Formula; Space group; Case; Method; Remark; Result; lab value
BaAl2ZrO6; R-3; -; DD-r2SCANH; -; "calculated smallest direct gap 6.966 eV; median photon energy hν for optical transitions 13.28 eV"; -
MoSi4C5; R3m; -; PBEsol; -; calculated E_g 0.00 eV; -
Ag2MoTe4; I-42m; -; GW (G₀W₀@HSE06); -; calculated smallest direct gap 1.065 eV; -
Y2RePt3Si4; P-4m2; -; PET-MAD-S 1.6 (machine-learned potential); -; average volume per atom 17.1 Å^3/atom; -
Ga4AlBAs6; P3m1; -1% equibiaxial strain in (11-20); GFN1-xTB (tight binding); -; average volume per atom 21.5 Å^3/atom; -
wurtzite HgS; P63mc; -; PET-MAD-S 1.6 (machine-learned potential); doubtful: it includes the strain energy of another functional's geometry; E_f -0.23 eV atom⁻¹; HgS (P3121): formation enthalpy -58.2 kJ/mol (298 K, red form)
silicon tetrachloride; I-43m; with the lattice vectors of SiBr4; HSE06+D3; -; "strong-absorption onset (α = 10 μm⁻¹) 8.383 eV; reflectance R at λ = 589 nm 3.385 %; real part of the complex refractive index at 589 nm 1.451; k at 589 nm 0.000; real part of the complex refractive index at 193 nm 1.611; k at 193 nm 0.000"; -
Mn3Sn2; Pnma; under biaxial strain of -2.25% in the (001) plane, other dimensions fixed; HSE12; -; "density of electronic states g(E) within roughly 0.4 eV on either side of the Fermi level 0.289 states/eV per atom; spin polarization near the Fermi level -4.15 %; largest local spin magnetic moment μ_spin 4.396 Bohr magnetons"; unstrained Mn3Sn2 (Pnma): ordered moment 2.3 μB (powder, for Mn, neutron diffraction at low temperature)